First-principles data

Within PET-OMAD-S (machine-learned potential), Al12MoNbTi2 (Pmmm, #47) is found to have a Voigt–Reuss–Hill shear modulus of 81.36 GPa and a polycrystalline Young's modulus (Hill) of 197.7 GPa.

Within PBEsol, ZrCrN2 (P-3m1) (remark: not the ground state) is found to have an average volume per atom of 10 Å³ per atom.

Al2AsSb (R3m) was studied in LAK, where its harmonic mean of the directional hole effective masses equals 0.234 m_e.

ordered Zr0.5Ti0.5Mo0.5W0.5O4 (Pm, #6) was studied in PBEsol, where its formation energy per atom equals -2.5 eV per atom.

Within PET-OMAD-S (machine-learned potential), GaSc2Y3N6 (P3m1, #156) is found to have a Voigt–Reuss–Hill shear modulus of 93.18 GPa, a polycrystalline Young's modulus (Hill) of 238.4 GPa, a C11 of 325.9 GPa, a C12 of 126.1 GPa, a C13 of 90.12 GPa and a C33 of 355.1 GPa.

Within PBEsol, InGaS3 (R32) (+0.8% biaxial strain in the (0001) plane) is found to have an average volume per atom of 20 Å³ per atom.

Within PBEsol, Ga3As2Sb (P3m1) is found to have an avg. NN distance rNN of 2.480 angstrom, a unit cell dimension a of 4.113 angstrom, a unit cell dimension c of 10.09 angstrom and a mean distance between the gallium site and the 4 closest atoms of 2.521 angstrom.

MoVSe3Te (P3m1, #156) was studied in rev-vdW-DF2, where its formation energy per atom equals -0.6 eV per atom.

Within r2SCAN, ordered Ge0.5Si0.5O2 (I41/amd, #141) (on the lattice of HfSiO4) is found to have a computed smallest valence-to-conduction band gap at the same k-point of 0.552 eV.

Ti3NbHf2C6 (C2/m, #12) was studied in MACE-MPA-0 (machine-learned potential), where its bulk modulus B0 equals 262 GPa.

Within PBE, S (P3121, #152) (remark: without LO-TO splitting) is found to have an ω_max(Γ) of 486 cm⁻¹. Experimentally, S (orthorhombic (rhombic), Fddd) has a highest zone-centre phonon of 477 cm⁻¹ (100 K, Raman-active Ag internal mode, Raman scattering).

SnCdO2 (P4mm, #99) (at 3 GPa) was studied in LDA, where its computed smallest valence-to-conduction band gap at the same k-point equals 0.911 eV.

C15 CaPd2 (Fd-3m) (at 3 GPa) was studied in AM05, where its density of states within about 0.2 eV of the Fermi energy equals 0.575 states/eV per atom.

Within PBEsol, Zn2MgO3 (P3m1, #156) (+2.4% biaxial strain in the (0001) plane, other dimensions held) is found to have a harmonic mean of the directional hole effective masses of 0.717 m_e, an energy relative to the unstrained structure of 12.46 meV per atom and an avg. in-plane stress (+ = tension) of 6.925 GPa.

Within LDA, Na2InSn (F-43m) is found to have a density of states within about 0.2 eV of the Fermi energy of 0.595 states/eV per atom and a mean magnitude of the group velocity on the Fermi surface of 6.707 10⁵ m/s.

Within LDA, phenacite-type Ge3N4 (started as P63/m) is found to have a total energy with respect to the P31c structure of 0.81 meV per atom.

Within PBEsol, D022 Pd3V (I4/mmm, #139) (on the lattice of TaPd3) is found to have a total magnetic moment per atom of 0.2 μ_B/atom.

Ru2PbBaO6 (Imm2, #44) was studied in MACE-MPA-0 (machine-learned potential), where its average volume per atom equals 13 Å³ per atom.

Within RPBE+D3, PbCu2NP (P4/mmm, #123) is found to have a density of states within about 0.2 eV of the Fermi energy of 0.659 states/eV per atom.

Within PBEsol, rutile HfO2 (P42/mnm, #136) is found to have an average volume per atom of 13 Å³ per atom. In the lab, HfO2 (P21/c) shows a volume of 11.53 Å³/atom (diffraction).

Mn2ThSi2 (I4/mmm, #139) was studied in LDA (remark: not the ground state), where its computed energy gap equals 0.0 eV.

PdRb2Br4 (P4/mmm, #123) was studied in PBE, where its electron band mass equals 0.80 m_e.

Within PBE+D3(BJ), CdTe (+3.6% uniaxial strain along [001]) is found to have a lowest Γ-point phonon frequency excluding acoustic modes (imaginary reported as negative) of 137.9 cm⁻¹.

Within LDA, TaW3Se8 (Imm2) (remark: doubtful) is found to have a density of states within about 0.4 eV of the Fermi energy of 0.255 states/eV per atom.